Crystal, Space group, Case, Functional, Result, observed
Ca1 Co1 La2 O6, P2₁/c, -, r2SCAN+rVV10, bulk modulus 155 GPa, -
Ba3 O6 Sb2, P1̄, element: Sb, r²SCAN, field gradient Vzz at Sb -34.22 10²¹ V/m²; asymmetry η of the gradient at Sb 0.11; quadrupole coupling of ¹²¹Sb 449.3 MHz; frequency of ¹²¹Sb's highest NQR line 134.4 MHz, -
Li4 N2 Zn1, R3̄m, -, HSE, theoretical band gap 2.07 eV, -
Cr2 Ga6 Zr3, Pmmn, -, GGA-PBEsol, largest atomic moment 0.97 μB; magnetisation 0.00 T; size of the spin polarisation at Fermi level 0.00 %; lead of parallel spins over the best other order -6 meV per magnetic atom, -
Ga1 Ni1 Zr1(101̄1) surface, P6̄2c, spin-paired calculation, r²SCAN, surface energy 2.00 J/m², -
antiperovskite Mn3RhN, Pm-3m, -, r²SCAN, shear modulus 93 GPa; Young's modulus 233 GPa, -
chalcopyrite MgSiP2, I-42d, -, HSE, theoretical band gap 2.00 eV, "band gap = 2.34 eV (chalcopyrite, UV-vis-NIR transmittance)"
Ge1 Mn3 O6, R3, -, HSE, theoretical band gap 2.36 eV, -
Ba2 O4 Ta1, I4/mmm, -, r²SCAN, density 7.70 g/cm³; cohesive energy 6.39 eV/atom; states at Fermi level 0.29 per eV per atom, -
LaPd2Al2, P4/nmm, (100) surface, r²SCAN, surface energy 1.26 J/m², -
LiLa2RuO6, P21/c, -, HSE, theoretical least direct gap 2.64 eV, -
3R-silver indium oxide, -, -, r²SCAN, energy of formation -1.24 eV per atom, -
La3SnS6, Cmc21, -, r2SCAN+rVV10, volume 26.5 Å³ per atom, -
Ti5In4Al, P4/mmm, -, GGA-PBEsol, density 6.73 g/cm³; energy above competing phases 5 meV/atom; states at Fermi level 0.90 per eV per atom, -
Cu4 S4 Ti1, I4̄2m, -, r2SCAN+rVV10, bulk modulus 89 GPa, -
BaCaTe4, P4/nbm, -, HSE, theoretical least direct gap 1.58 eV, -
Al3 Ni1 Y10(101̄3) surface, P6₃/mmc, -, r²SCAN, surface energy 1.19 J/m², -
K2NaCl3, P-3m1, (10-13) surface, r²SCAN, surface energy 0.22 J/m², -
Lu2 Mn1 O6 Ti1, P2₁/c, -, HSE, volume 11.4 Å³ per atom, -
calcium scandate, Pnma, -, SCAN, theoretical band gap 4.03 eV, -
Bi3 O2 S3, I4/mmm, -, r2SCAN+rVV10, net moment 0.00 μB per atom, -
NaCdAs, F-43m, -, r²SCAN, volume 23.4 Å³ per atom, NaCdAs (Pnma): volume = 22.71 Å³/atom (diffraction)
Bi2 Hf3 Sb1, Cmcm, -, HSE06 with spin-orbit coupling, theoretical band gap 0.00 eV, -
ZrSiO4, I41/amd, -, HSE, volume 10.9 Å³ per atom, volume = 10.91 Å³/atom (diffraction)